DFT results

According to GAM, Mg2Cd2S3Se (Cmm2) has a wavenumber of the lowest-lying optical phonon at the Brillouin zone centre (negative if imaginary) of 54.56 cm⁻¹.
According to PBEsol, Sc2AlGaN4 (Pm) (at 20 GPa) has a d_max from N to its first coordination shell of 2.151 Å and a volume change of -12.77 %.
According to r²SCAN, InSn (P-6m2) has an a of 3.273 Å, a c of 17.45 Å, a mass per unit volume of 7.190 g/cm3 and a mean nearest-neighbour (NN) spacing of 3.273 Å.
At the PBEsol+SOC level, Fe3Sn (Pm-3n) shows a net spin moment of 1.86 Bohr magnetons per atom. When Fe3Sn (P63/mmc) is measured, the net moment is 1.7 μB/atom (at 2 K, by SQUID magnetometry, on a single crystal).
According to PET-OMat-S (machine-learned potential), WGa2OF5 (I4mm) has a wavenumber of the lowest-lying optical phonon at the Brillouin zone centre (negative if imaginary) of -69.46 cm⁻¹.
According to WC, Ni3AgSn2Sb (Cm) (at 4 GPa) has a cell volume per atom of 16.6 Å3/atom.
At the r²SCAN level, GeMg3O4 (R-3m) shows an electron effective mass m* of 1.02 m0.
According to HSE06, L21 NbRu2Al (remark: doubtful) has a calculated bandgap energy of 0.23 eV.
At the PBEsol+DMFT level, Zr3NbAl2C2 (P-3m1) (P-3m1 atomic arrangement with 0% mixed pairs) shows a max. long-lived d moment (PM state) of 0.073 μ_B, a max. d-shell μ_inst of 1.703 μ_B and an effective mass enhancement of 1.022.
At the r²SCAN level, IrCo8 (I4/mmm) shows a formation energy per atom of -0.01 eV/atom.
According to HSE06, Nb2V2Si3 (C2/m) has a wavenumber of the lowest-lying optical phonon at the Brillouin zone centre (negative if imaginary) of 131.7 cm⁻¹.
According to PET-OMat-S (machine-learned potential), MnFe2Zn3 (Cmmm) has a G_Hill of 53.13 GPa, an E_VRH of 136.3 GPa, a Poisson's ratio (Hill) of 0.283, a longitudinal sound velocity v_l (polycrystalline) of 4.753 km s⁻¹, a polycrystalline transverse sound velocity of 2.616 km s⁻¹ and a Θ_D (elastic) of 369.8 K.
At the r²SCAN level, Cs2Li2RhO4 (Immm) (biaxially strained by +1% in the (001) plane) shows a d_max from Cs to its first coordination shell of 3.716 Å and a lattice strain Δd/d_0 of the (001) planes of -0.505 %.
According to HSE06, CoNiAl2 (P4/mmm) has a wavenumber of the lowest-lying optical phonon at the Brillouin zone centre (negative if imaginary) of 177.8 cm⁻¹.
According to rVV10, perfluoronaphthalene (C10F8) has an electron effective mass m* of 6.42 m0.
At the HSE06 level, W2Ta2C3 (C2/m) shows a Θ_D (elastic) of 494.3 K.
According to PBEsol+D3, BaCaPb (Pnma) (at 2 GPa) has a calculated bandgap energy of 0.24 eV.
At the HSE06 level, AlInPSb (Pm) (lattice parameters set to AlGaPSb values) shows a calculated smallest valence-to-conduction band gap at the same k-point of 0.856 eV.
At the LDA level, Nb2Se (P4/nmm) (biaxially strained by -2% in the (001) plane) shows a density of states N(E) averaged over approximately E_F ± 0.2 eV of 0.765 states/eV per atom.
According to rev-vdW-DF2, SnAs4Se7 (P-3m1) (lattice parameters set to SnSb4Se7 values) has a mean nearest-neighbour (NN) spacing of 2.799 Å and an average distance from the As site to its 6 nearest neighbors of 2.823 Å.
According to HSE06, Sb2SnTeSe4 (P1) has a calculated smallest valence-to-conduction band gap at the same k-point of 1.792 eV.
At the PBEsol level, ordered Zr0.5Ti0.5O2 (P-421m) (-1% uniaxial strain parallel to [001]) (remark: doubtful) shows an electron effective mass m* of 1.16 m0.
According to PET-OMat-S (machine-learned potential), Mg2RuFeO6 (R3) (R3 atomic arrangement with 23% mixed pairs) has a cell volume per atom of 10.7 Å3/atom.
According to PBEsol, MoCo2Al (Fm-3m) (spins parallel) has an a of 5.816 Å, a mass per unit volume of 8.131 g/cm3 and a mean nearest-neighbour (NN) spacing of 2.518 Å.